Computed values

Compound	Space group	Functional	Remark	Result	experiment
Mn₅Fe₄Ni	P4/mmm, #123	PBEsol	-	volumetric mass density 8.502 g/cm³; average nearest-neighbor distance 2.408 Å; unit-cell edge length a 2.789 Å; lattice constant c 13.98 Å; average of the 14 shortest interatomic distances from the Ni site 2.611 Å	-
La₄GeP₂Se	Imma, #74	r2SCAN	-	volumetric mass density 5.555 g/cm³; average nearest-neighbor distance 3.034 Å; unit-cell edge length a 8.651 Å; b 8.679 Å; lattice constant c 12.25 Å	-
SrPb₃	R3̄m, #166	r2SCAN	-	volumetric mass density 9.226 g/cm³; average nearest-neighbor distance 3.390 Å; unit-cell edge length a 7.124 Å; lattice constant c 26.14 Å; average of the 12 shortest interatomic distances from the Sr site 3.598 Å	-
FePtAs6	C2/m	r2SCAN	-	volumetric mass density 7.848 g/cm³; average nearest-neighbor distance 2.362 Å; unit-cell edge length a 11.84 Å; b 8.388 Å; lattice constant c 8.407 Å; conventional unit cell angle β 134.8 degrees	-
InAlPAs	P3m1, #156	r2SCAN	-	volumetric mass density 4.253 g/cm³; average nearest-neighbor distance 2.477 Å; unit-cell edge length a 4.068 Å; lattice constant c 6.748 Å; average of the 4 shortest interatomic distances from the As site 2.541 Å	-
CrPt₄AuP	P4/mmm, #123	PBEsol	-	volumetric mass density 16.62 g/cm³; average nearest-neighbor distance 2.524 Å; unit-cell edge length a 3.924 Å; lattice constant c 6.878 Å; average of the 12 shortest interatomic distances from the Au site 2.801 Å	-
CsK₃Cl₈F₄	I4/mmm, #139	HSE06	-	volumetric mass density 2.360 g/cm³; average nearest-neighbor distance 2.325 Å; unit-cell edge length a 7.813 Å; lattice constant c 14.06 Å; average of the 4 shortest interatomic distances from the Cs site 2.907 Å	-
YAg₄Ga	Cmmm, #65	PBEsol	-	volumetric mass density 8.618 g/cm³; average nearest-neighbor distance 2.738 Å; unit-cell edge length a 5.506 Å; b 9.049 Å; lattice constant c 4.564 Å; avg. 1NN shell distance (Ag site) 2.749 Å	-
Xe (xenon)	P6₃/mmc, #194	HSE06+D3	doubtful: the cell may not be fully relaxed	volumetric mass density 3.029 g/cm³; average nearest-neighbor distance 4.668 Å; unit-cell edge length a 4.668 Å; lattice constant c 7.630 Å; closest interatomic contact involving xenon 4.668 Å	Xe (P63/mmc): a = 4.34 Å (film, 26 K); Xe (fcc, Fm-3m): density = 3.77 g/cm³
Pd₂AuCuSn₄	P3̄m1, #164	r2SCAN	-	volumetric mass density 9.694 g/cm³; average nearest-neighbor distance 2.698 Å; unit-cell edge length a 4.142 Å; lattice constant c 10.93 Å; average of the 8 shortest interatomic distances from the Pd site 2.740 Å	-
CaMnPH	P63mc	PBEsol	not the ground state	volumetric mass density 3.320 g/cm³; average nearest-neighbor distance 2.015 Å; unit-cell edge length a 3.814 Å; lattice constant c 10.09 Å; avg. 1NN shell distance (Mn site) 1.716 Å	-
HgBe₃S₃Te	P3m1, #156	PBEsol	-	volumetric mass density 5.016 g/cm³; average nearest-neighbor distance 2.195 Å; unit-cell edge length a 3.715 Å; lattice constant c 12.50 Å; average of the 4 shortest interatomic distances from the Be site 2.249 Å	-